With HSEsol, we obtain for SrCuIn₃ [I4mm] (at the lattice parameters of LaCuIn₃) a calculated energy gap of 0.00 eV.

With RS-DDH, we obtain for ordered Ga₀.₂₅Al₀.₇₅N [R3m] (+2% isotropic strain within the (0001) plane) a calculated energy gap of 4.75 eV. In the lab, Ga0.25Al0.75N (alloy, wurtzite, P63mc) shows a band gap of 5.25 eV (film, 300 K, deep-UV photoluminescence).

Calculations on ordered Mg₀.₅Zn₀.₅Te [P-4m2] with DFT-HSE06 yield a calculated energy gap of 2.50 eV.

Calculations on NaCaLaBr6 [P3] (-2.25% biaxial strain in the (11-20) plane) with DFT-PBEsol yield a calculated energy gap of 3.23 eV.